CsTmZnSe3 (Cmcm): calculated and measured properties

Density: calculated: r2SCAN meta-GGA 5.6 g/cm³; r²SCAN+rVV10 5.76 g/cm³ | experiment: 5.711 g/cm³ (orthorhombic, 153 K, X-ray density from lattice parameters)
Volume: calculated: r²SCAN+rVV10 28.91 Å³/atom; r2SCAN meta-GGA 29.86 Å³/atom | experiment: 29.27 Å³/atom (153 K, diffraction)